Calculated properties

Crystal  Space group  Theory  Volume per atom [Å³/atom]  experiment
barium palladium germanide (Ba2Pd5Ge4)  Fmmm  r²SCAN  21.4  Ba2Pd5Ge4 (Cmce): volume = 20.69 Å³/atom (173 K, diffraction)
intermetallic Ni3Au5  Cmmm  r²SCAN  15.0  -
intermetallic SrIrSn5  P4/mmm  r²SCAN  25.2  -
calcium chromium nitride (Ca6CrN5)  P6_3/mcm  r²SCAN  17.1  -
intermetallic Sr2Ir2Sn  C2/c  r²SCAN  24.8  -
Sr2PtNpO6  C2/m  r²SCAN  15.0  -
strontium silver gallium nitride (Sr2AgGaN)  P2_1/m  r²SCAN  24.2  -
C12H16Cl3Cu3N4  P-1  r2SCAN+rVV10  10.5  -
intermetallic Sr2Zn3Al  P-6m2  r²SCAN  25.5  -
Zr2TiNi3PdAs4  Pm  r²SCAN  16.1  -
thallium palladium chloride (Tl4Pd3Cl10)  I-42d  r2SCAN+rVV10  25.5  volume = 26.48 Å³/atom (diffraction)
intermetallic MnCo4Al3  Pmmm  r²SCAN  11.5  -